At the r2SCAN+rVV10 level, C18H22I2N2O7 in C2 shows a volume of 10.2 Å³ per atom.
When LiCaGe2 (Pnma) is measured, the volume is 21.35 Å³/atom (diffraction). According to r²SCAN, LiCaGe₂ in Pnma has a volume of 21.0 Å³ per atom.
At the r2SCAN+U level, MnSnO₄ in I4₁md shows a volume of 10.7 Å³ per atom.
According to r²SCAN, ScGaGe in Cmcm has a volume of 18.2 Å³ per atom.
According to r²SCAN, TiVP2 in P-3m1 has a volume of 15.1 Å³ per atom.
At the r²SCAN level, ordered Hf₀.₈Ti₀.₂N in R3̄m shows a volume of 11.2 Å³ per atom.
When PdTe (P63/mmc) is measured, the volume is 21.17 Å³/atom (diffraction). According to r²SCAN, palladium monotelluride (PdTe) in Imm2 has a volume of 23.4 Å³ per atom.
According to r2SCAN+rVV10, C16H18ClN3O in P-1 has a volume of 9.0 Å³ per atom.
According to r²SCAN, HgBeS₂ in P4̄m2 has a volume of 19.5 Å³ per atom.
At the r²SCAN level, La₂NiIr₄Ge₃ in P4̄m2 shows a volume of 18.3 Å³ per atom.
At the r2SCAN+rVV10 level, ordered K₁.₅Na₀.₅ThTe₃ in C2/m shows a volume of 37.3 Å³ per atom.
According to r2SCAN+U, Mn₂Ti₃Nb(PO₄)₆ in R3 has a volume of 12.8 Å³ per atom.
According to r²SCAN, NiCuAl in Pnma has a volume of 11.8 Å³ per atom.
According to r2SCAN+rVV10, RbFePuS3 in P21/m has a volume of 26.8 Å³ per atom.
At the r²SCAN level, Ti₅Fe₄Zn in P4/mmm shows a volume of 13.4 Å³ per atom.
At the r²SCAN level, TiTa₆Nb₂ in P3̄m1 shows a volume of 17.9 Å³ per atom.
According to r²SCAN, YRe₄Si₂ in P4₂/mnm has a volume of 16.0 Å³ per atom.
According to r²SCAN, Ba2MgWN4 in Pmmn has a volume of 17.9 Å³ per atom.
According to r2SCAN+rVV10, AuIn2Te4 in P3m1 has a volume of 32.8 Å³ per atom.
At the r²SCAN level, Ba2Sn3Ge2 in C2/m shows a volume of 31.6 Å³ per atom.
At the r2SCAN+rVV10 level, Ti₂NbTe₆ in C2/m shows a volume of 28.0 Å³ per atom.
According to r2SCAN+rVV10, BaPdZrSe3 in P21/m has a volume of 24.4 Å³ per atom.
At the r²SCAN level, BaCu₂Si in R3m shows a volume of 21.6 Å³ per atom.
According to r²SCAN, Ba₃Au in P4/mmm has a volume of 47.3 Å³ per atom.
According to r²SCAN, La₈Ge₅Te in I4̄ has a volume of 30.0 Å³ per atom.
According to r²SCAN, DyPt₃B in P4mm has a volume of 15.8 Å³ per atom.
At the r²SCAN level, Pd₇Au₅ in C2/m shows a volume of 16.0 Å³ per atom.
According to r²SCAN, K₂CrPu₃O₁₂ in C2/m has a volume of 16.8 Å³ per atom.
At the r2SCAN+rVV10 level, ZnSn4Sb5 in R3m shows a volume of 34.9 Å³ per atom.
According to r2SCAN+rVV10, Ca₇As₃N₂ in Cmmm has a volume of 21.8 Å³ per atom.
At the r²SCAN level, AgTeO₄ in Cccm shows a volume of 14.5 Å³ per atom.
According to r2SCAN+rVV10, K₃FeAs₂ in Ibam has a volume of 29.6 Å³ per atom.